First-principles data

S (space group Pmma) by GGA-PBEsol => atomic volume 19 Å3/atom; vs measured: S (Fddd): volume = 25.76 Å³/atom (298 K, diffraction)
CdMgAl4O8 (space group F-43m) by GGA-PBE => ΔH_f -2.7 eV atom⁻¹
LiMn₂O₃ (space group C2/c, #15), (100) in-plane biaxial strain of +3% by GGA-PBEsol (remark: not the ground state) => atomic volume 10 Å3/atom
Mo₃ReS₅Se₃ (space group P3m1, #156), (0001) in-plane biaxial strain of +0.8% by LAK => calculated energy gap 0.0 eV
Al4P3N (space group P-43m) by r²SCAN => ΔH_f -0.8 eV atom⁻¹
Ta₂NbCo₉ (space group P4/mmm, #123), 10 GPa by GGA-PBEsol => density of states N(E) averaged over approximately E_F ± 0.4 eV 0.992 states/eV per atom
Co₂ZrSi₂ (space group I4/mmm, #139) by GGA-PBEsol => bulk resistivity × MFP, c direction 8.260 10⁻¹⁶ Ω m²
TaW₆Mo (space group R3̄m, #166), [0001], [11̄00] shear strain component = +4.5% by PET-OMat-S (machine-learned potential) => strain energy per atom 13.65 meV atom⁻¹, shearing stress (τ) 5.953 GPa